hexagonal intermetallic NiCu2Sn2 in P-6m2, +3.6% shear, axes [1-100] and [0001] / LDA / computed band gap 0.00 eV
monoclinic CaLuLiS3 (calcium lutetium lithium sulfide) in C2/m / r2SCAN / density 4.299 g/cm³ / mean distance to the nearest neighbour 2.614 Å / lattice constant a 16.51 Å / lattice constant b 3.816 Å / lattice constant c 8.049 Å / β of the conventional cell 104.3 °
tetragonal intermetallic ZrAu6Al in P4/mmm / EAM (force field) (remark: doubtful: it relaxed to a cell whose proportions differ from the given one's by over 8%) / shear modulus (Hill average) 18.50 GPa / Young's modulus (Hill average) 52.90 GPa / elastic constant C11 134.2 GPa / elastic constant C12 118.1 GPa / elastic constant C13 120.9 GPa / elastic constant C33 141.2 GPa
tetragonal CsNaPdH2 (cesium sodium palladium hydride) in I4mm, biaxially strained by +0.75% in the (001) plane / PBEsol / energy relative to the unstrained cell 0.285 meV/atom / mean in-plane stress, positive in tension 0.279 GPa
monoclinic barium triselenide in Pc / r2SCAN (remark: doubtful: it relaxed to a cell whose proportions differ from the given one's by over 8%) / volume 32.6 Å³/atom; vs experiment: BaSe3 (P-421m): volume = 28.15 Å³/atom (diffraction)
Zn4SSeTe2 in P3m1 / PBEsol (remark: without LO-TO splitting) / highest zone-center phonon frequency 303 cm-1
tetragonal Al2BSb3 in I-4m2 / r2SCAN / elastic Debye temperature 326.9 K
MgLaAg2Cu2 in P-3m1, on the lattice of MgLaAg2Zn2 / HSE06 (remark: without LO-TO splitting) / highest zone-center phonon frequency 200 cm-1
trigonal Sn4GeS4Se6 in P3m1 / HSE06+D3(BJ) / computed smallest direct gap 1.158 eV
monoclinic SbSeS in Cm / LDA (remark: doubtful) / hole mass (harmonic mean over directions) 0.505 m_e
orthorhombic CdHg3SeTe3 in Amm2 / PBEsol / volume 33.1 Å³/atom
tetragonal Ag2HgGeSe4 in I-42m / MS2 / computed band gap 0.00 eV
ScInN2 in R3m / evGW@r2SCAN / computed band gap 2.31 eV
trigonal B2Al4P3As3 in P3m1 / PBEsol / shear modulus (Hill average) 47.20 GPa / Young's modulus (Hill average) 120.3 GPa / elastic constant C11 145.1 GPa / elastic constant C12 53.56 GPa / elastic constant C13 45.03 GPa
monoclinic NaSr2LaSe4 (sodium strontium lanthanum selenide) in P2/m / r2SCAN+SOC / volume 29.6 Å³/atom
tetragonal Pd5Pt3Si4 (palladium platinum silicide) in I-42m / PBEsol / volume 15.1 Å³/atom
rhombohedral BaAl2SnO6 (barium aluminum tin oxide) in R-3 / vdW-DF2 / formation energy -2.85 eV/atom
hexagonal cesium bromodichloride in P63/mmc / HSE06 / computed band gap 3.88 eV
Ba3Au2Zn2As4 in P-3m1 / PBEsol / bulk modulus 58 GPa
WRh2Al in P4/mmm / HSE06 / elastic Debye temperature 497.4 K
tetragonal LaSbAs2O8 in I-4 / PBEsol (remark: doubtful: the cell and its end members may not have kept one structure) / energy of mixing from LaAsO4 and SbAsO4 in the I41/a structure 8.188 meV/atom
tetragonal intermetallic ZnCd3Zr4Bi4 in I4mm / PET-OMat-S (machine-learned potential) / formation energy -0.21 eV/atom
tetragonal LaTeSe2O in P4/nmm / r2SCAN / lowest optical phonon at the zone centre (negative if imaginary) 41.10 cm⁻¹
rhombohedral Mg3BeS2Se2 in R3m / GW (G0W0 from HSE06) / computed band gap 4.53 eV